Computed values

| Compound | Symmetry | Case | Theory | Remark | Theoretical bandgap [eV] | experimental value |
|---|---|---|---|---|---|---|
| wurtzite AlP | No. 186 | - | PBE0@PBE | - | 3.33 | AlP (phase not stated): band gap = 2.45 eV (approximate) |
| Ba2SrZr3O9 | P-3m1 | - | PBE | - | 3.17 | - |
| Mg2CdZnSe4 | No. 12 | - | HSE06@PBE | - | 1.28 | - |
| BiSbTe3 | - | sheet | HSE06 | - | 1.13 | - |
| SiP | No. 12 | in the unit cell of GeP | HSE06 | - | 1.18 | unstrained SiP (Cmc21): band gap = 1.71 eV |
| rutile MgF2 | - | under uniaxial strain of -0.8% in the [110] direction | HSE06 | - | 9.18 | unstrained MgF2 (P42/mnm): band gap = 12.0 eV |
| MgTe | F-43m | at 3 GPa | r²SCAN0 | - | 4.42 | MgTe (F-43m) at ambient pressure: band gap = 3.6 eV |
| TaSTe | No. 187 | in the unit cell of ReSTe | LAK | - | 0.00 | - |
| cinnabar HgTe | No. 152 | - | HSE06@PBE | - | 0.74 | HgTe (zincblende, F-43m): band gap = 0.0 eV (298 K, zero-gap, direct) |
| ordered Hf0.25Ti0.75O2 | No. 8 | - | HSE06 | - | 4.47 | - |
| rock-salt CdS | No. 225 | - | HSEsol | - | 1.12 | CdS (hexagonal (greenockite)): band gap = 2.42 eV (direct) |
| GaAlAsSb | No. 156 | +2% biaxial strain parallel to (0001), zero out-of-plane strain | HSE06@PBE | - | 0.68 | - |
| BaSrHgAs2 | No. 156 | uniaxially strained by +4.5% along [1-100], zero transverse strain | PBEsol | - | 0.00 | - |
| ZnSnO3 | C2/m | +1.6% biaxial strain in the (100) plane, other dimensions held | PBE0@PBE | - | 2.92 | ZnSnO3 (phase not stated): band gap = 3.5 eV (1e+20 carriers per cm³) |
| ordered Cd0.25Zn0.75O | No. 8 | - | HSE06@PBE | - | 1.93 | Cd0.25Zn0.75O (alloy, P63mc): band gap = 2.46 eV (film, near-band-edge luminescence) |
| VMoSSe3 | No. 156 | in the unit cell of WMoSSe3 | PBE | - | 0.00 | - |
| LaCrGe3 | No. 194 | biaxial ε∥ = +3%, (10-10) plane | LDA | - | 0.00 | unstrained LaCrGe3 (hexagonal, P63/mmc): band gap = 0 eV (metallic, no gap) |
| LiCaP | No. 189 | +2% biaxial strain parallel to (0001), zero out-of-plane strain | HSE06@PBE | - | 2.37 | - |
| SeO2 | No. 26 | biaxial ε∥ = +1%, (001) plane | HSE06@PBE | doubtful: the step to a band edge, which was taken from another method's bands, may not hold here | 4.92 | - |
| La4BiSb3 | No. 221 | under uniaxial strain of -2.25% in the [001] direction | PBE+D3(BJ) | - | 0.00 | - |
| cubic SrTiO3 | - | under uniaxial strain of +2% in the [001] direction | HSE06 | - | 3.19 | unstrained SrTiO3 (Pm-3m): band gap = 3.2 eV (powder, photoelectrochemical photocurrent spectrum) |
| Si3Sb4 | Fd-3m | - | MS2 | - | 0.00 | - |
| WVO4 | No. 31 | - | PBE | - | 0.00 | - |
| Cs2PbZnBr6 | No. 25 | at a pressure of 1 GPa | HSE06@PBE | - | 2.29 | - |
| Ga2InAlP4 | No. 156 | ordered P3m1 structure with 20% unlike-atom pairs | HSE06@PBE | - | 1.86 | - |
| CoNi3 | No. 166 | uniaxially strained by -1.5% along [0001], zero transverse strain | WC | - | 0.00 | - |
| Mo2S2SeTe | P3m1 | +1% uniaxial strain along [0001] | PBE0@PBE | - | 1.59 | - |
| TiWTaC3 | No. 156 | -1.5% biaxial strain parallel to (0001), zero out-of-plane strain | LDA | - | 0.00 | - |
| monoclinic NiP2 | C2/c | - | HSE06 | doubtful | 1.46 | optical gap = 0.73 eV (298 K) |
| 4H-SiC | No. 186 | starting from P63mc structure 2 | GFN1-xTB (tight binding) | - | 2.42 | band gap = 3.26 eV (4H, below 5 K) |
| ordered Cd0.5Zn0.5Te | No. 160 | - | revPBE+D3(BJ) | - | 0.84 | - |
| Sc2InAlN4 | No. 65 | - | PBE+SOC | - | 0.96 | - |